DFT results

* LaScIn6 [P4/mmm], +3.6% biaxial strain in the (001) plane: PBEsol cell volume per atom 25.2 A^3/atom
* Sb2Se2Te [R-3m], +1% biaxial strain in the (0001) plane: PET-MAD-S 1.6+D3(BJ) (machine-learned potential) cell volume per atom 29.0 A^3/atom [lab value: unstrained Sb2Se2Te (R3m): volume = 28.79 Å³/atom (diffraction)]
* Ti3AlN4 [C2/m]: MACE-MPA-0 (machine-learned potential) cell volume per atom 9.4 A^3/atom
* W5Mo [Cmmm], -1% uniaxial strain along [100]: PET-OMat-S (machine-learned potential) cell volume per atom 16.0 A^3/atom